Within MACE-MPA-0 (machine-learned potential), CuLuSrS3 in No. 63 is found to have an atomic volume of 21 Å^3/atom. In experiments on it, the volume is 21.15 Å³/atom (298 K, diffraction).